Calculated properties

| compound | space group | method | remark | result | expt. |
|---|---|---|---|---|---|
| TiFeP | P-62m | r²SCAN | - | largest local moment 1.93 μB; magnetization 0.00 T; magnitude of the spin polarisation P at the Fermi energy 0.00 %; ferromagnetic stabilization energy relative to the lowest competing magnetic order -55 meV per magnetic atom | - |
| FeGa2F9 (iron gallium fluoride) | P-3m1, #164 | HSEsol | - | largest local moment 4.12 μB; magnetization 0.00 T; ferromagnetic stabilization energy relative to the lowest competing magnetic order -5 meV per magnetic atom | - |
| intermetallic MnPd6Bi | P4/mmm, #123 | r2SCAN+rVV10 | the magnetic order is undecided | largest local moment 4.22 μB; magnetization 0.45 T; magnitude of the spin polarisation P at the Fermi energy 18 %; ferromagnetic stabilization energy relative to the lowest competing magnetic order 3 meV per magnetic atom | - |
| MnZr3Se8 (manganese zirconium selenide) | R-3m, #166 | r2SCAN+rVV10 | - | largest local moment 3.40 μB; magnetization 0.12 T; magnitude of the spin polarisation P at the Fermi energy 51 %; ferromagnetic stabilization energy relative to the lowest competing magnetic order 6 meV per magnetic atom | - |
| Ag8Hg16In7MoSe32 | P1 | r2SCAN+rVV10 | - | largest local moment 1.66 μB; magnetization 0.00 T; magnitude of the spin polarisation P at the Fermi energy 0.00 %; ferromagnetic stabilization energy relative to the lowest competing magnetic order -4 meV per magnetic atom | - |
| Mn2FeGaN (manganese iron gallium nitride) | C2/m, #12 | r²SCAN | - | largest local moment 2.93 μB; magnetization 0.00 T; magnitude of the spin polarisation P at the Fermi energy 0.00 %; ferromagnetic stabilization energy relative to the lowest competing magnetic order -111 meV per magnetic atom | - |
| RbFeMo2O8 (rubidium iron molybdenum oxide) | P-3, #147 | r2SCAN+U+rVV10 | - | largest local moment 4.03 μB; magnetization 0.00 T; ferromagnetic stabilization energy relative to the lowest competing magnetic order -3.3 meV per magnetic atom | ordered moment = 3.9 μB (for Fe) |
| CaAg11V12F72 | C2/m | r²SCAN | the magnetic order is undecided | largest local moment 0.18 μB; magnetization 0.01 T; magnitude of the spin polarisation P at the Fermi energy 100 % | - |
| LiGdZn2Ge2 (lithium gadolinium zinc germanide) | P63/mmc, #194 | r²SCAN | the magnetic order is undecided | largest local moment 7.11 μB; magnetization 0.00 T; magnitude of the spin polarisation P at the Fermi energy 0.00 %; ferromagnetic stabilization energy relative to the lowest competing magnetic order -1 meV per magnetic atom | - |
| Ti9In3O2 (titanium indium oxide) | C2/m, #12 | r²SCAN | - | largest local moment 0.71 μB; magnetization 0.00 T; magnitude of the spin polarisation P at the Fermi energy 0.00 % | - |
| V7W | R-3m | r²SCAN | the magnetic order is undecided | largest local moment 0.63 μB; magnetization 0.00 T; magnitude of the spin polarisation P at the Fermi energy 0.00 %; ferromagnetic stabilization energy relative to the lowest competing magnetic order -4 meV per magnetic atom | - |
| ScZr | P-6m2 | r²SCAN | - | largest local moment 0.14 μB; magnetization 0.07 T; magnitude of the spin polarisation P at the Fermi energy 3 %; ferromagnetic stabilization energy relative to the lowest competing magnetic order 4 meV per magnetic atom | - |